Computed values

At the SevenNet-l3i5 (machine-learned potential) level, YLuSi$_{2}$O$_{7}$ (C2, #5) shows a volume per atom of 13.0 Å3/atom.
According to DFT-PBE, chalcopyrite CuAlS$_{2}$ has a volume per atom of 18.8 Å3/atom. In the lab, it shows a volume of 18.38 Å³/atom (diffraction).